{"compound": "NaCaSnSbO6", "space_group": "R-3, No. 148", "method": "r2SCAN meta-GGA", "volume [Å³/atom]": 13}
{"compound": "Al3SbTe2", "space_group": "P3m1, No. 156", "method": "r²SCAN+rVV10", "volume [Å³/atom]": 31}
{"compound": "Mg3BN3", "space_group": "P4/mmm", "method": "r2SCAN meta-GGA", "volume [Å³/atom]": 11, "experiment": "Mg3BN3 (P63/mmc): volume 12.46 Å³/atom (diffraction)"}
{"compound": "Rb3LiZn2Mo4O16", "space_group": "I-42d, No. 122", "method": "r2SCAN meta-GGA", "volume [Å³/atom]": 16}
{"compound": "cadmium molybdenum nitride Cd3MoN4", "space_group": "I-42m, No. 121", "method": "r2SCAN meta-GGA", "volume [Å³/atom]": 15}
{"compound": "potassium nickel titanium oxide K2Ni2Ti2O7", "space_group": "P-31m, No. 162", "method": "r²SCAN+U", "volume [Å³/atom]": 13}
{"compound": "Y2Zn4HfO4S5", "space_group": "P-4m2, No. 115", "method": "r2SCAN meta-GGA", "volume [Å³/atom]": 17}
{"compound": "cesium calcium antimonide CsCaSb", "space_group": "P4/nmm, No. 129", "method": "HSE06+D3", "volume [Å³/atom]": 40}